GGA-PBE predicts that PbSnF4 in P4/mmm, tetragonal has a computed energy gap of 3.23 eV. In the lab, PbSnF4 (fluorite, Fm-3m) shows a band gap of 3.5 eV (quenched to room temperature). SevenNet-0 (machine-learned potential) predicts that Zr3Ti3NiAl2 in Amm2 has an E_form of -0.31 eV/atom. PET-OMat-S (machine-learned potential) gives NiCoFe in I4mm, tetragonal a C44 of 84.09 GPa. LDA predicts that a Bi-for-Se substitution (Bi_Se) in TaSe2 (tantalum(IV) selenide) in P6_3/mmc, hexagonal (1 in 16) (remark: doubtful: it includes the strain energy of another functional's geometry) has a ΔE_sub of 1.94 eV. GGA-PBEsol gives a neutral O vacancy (Vac_O) in rutile vanadium(IV) oxide in P4_2/mnm, tetragonal (24-atom cell) (remark: doubtful) a net μ_spin per cell of 8.043 μB. PET-OMat-S (machine-learned potential) predicts that the (001) surface of RuPd2NiGe2 in P-4m2 (6.5 Å film) has an E_surf of 1.07 J/m2. GGA-PBEsol gives Mo2WCrO12 in P1, triclinic an average nearest-neighbor distance around Cr (CN = 6) of 1.883 angstrom. MS2 predicts that the (11-20) surface of AlB2P3 in P3m1 (8.5 Å film) has an electron affinity of 4.65 eV. GGA-PBE gives a (010) slab of VNbO5 in Cm, monoclinic (5.6 Å film) an E_surf of 0.36 J/m2. GGA-PBE predicts that Hf4TaNb3Re4 in P2/m has an average volume per atom of 18.7 Å3/atom. WC predicts that the (11-20) surface of CdSiCTe in R3m (7.8 Å film) has an E_vac − E_VBM of 5.10 eV. PBE+D3(BJ) gives Pt3TeSSe4 in Cm an average volume per atom of 20.2 Å3/atom. GGA-PBE gives Mo2W3Nb2 in C2/m, monoclinic a density of states N(E) averaged over approximately E_F ± 0.2 eV of 0.458 states/eV per atom. PET-OMat-S (machine-learned potential) predicts that Hg4Te3S in P-43m, cubic has an average volume per atom of 34.3 Å3/atom. r²SCAN predicts that a neutral Cl vacancy (V_Cl) in K2BrCl in P4/mmm, tetragonal (32-atom cell) has a mean radial displacement of the defect's first coordination shell (positive outward) of 0.057 angstrom and a maximum atomic displacement in the host lattice of 0.058 angstrom. HSE predicts that rock-salt KCl in Fm-3m has a computed energy gap of 6.42 eV. Experiment gives it a band gap of 8.5 eV (NaCl structure, approximate value). PET-OMat-S+D3(BJ) (machine-learned potential) predicts that CdHg2S3 in Cmc21 has a polycrystalline transverse sound velocity of 1.518 km s⁻¹ and a Debye characteristic temperature from elastic data of 172.8 K. PBEsol+D3(BJ) predicts that a C-for-N substitution (C_N) (site 4 of 8) in AlGa4In3N8 in Pm, monoclinic (12.5% C) (remark: doubtful) has a net μ_spin per cell of 0.184 μB and a highest spin magnetic moment among all atomic sites of 0.055 μB. revPBE gives a (001) slab of Fe2As (diiron arsenide) in P4/nmm, tetragonal (11.6 Å film) a computed energy gap of 0.00 eV. In the lab, bulk Fe2As (P4/nmm) shows a band gap of 0 eV (metallic, no gap). GGA-PBEsol gives LaYO3 (lanthanum yttriate) in P3m1, trigonal an E_form of -3.53 eV/atom. GGA-PBEsol gives a (010) slab of Pb2SnSiCGe3 in Amm2, orthorhombic (8.3 Å film) a density of states N(E) averaged over approximately E_F ± 0.2 eV of 0.319 states/eV per atom. GGA-PBEsol predicts that Mo2W3Si10 in C2/m, monoclinic has a density of states N(E) averaged over approximately E_F ± 0.4 eV of 0.124 states/eV per atom. PBE0@PBE gives HfZrO4 (hafnium zirconate) in Pmmn, orthorhombic a computed minimum direct band gap of 6.992 eV. LDA gives a (100) slab of VHfSi in P4/nmm, tetragonal (9.1 Å film) a density of states N(E) averaged over approximately E_F ± 0.2 eV of 0.877 states/eV per atom.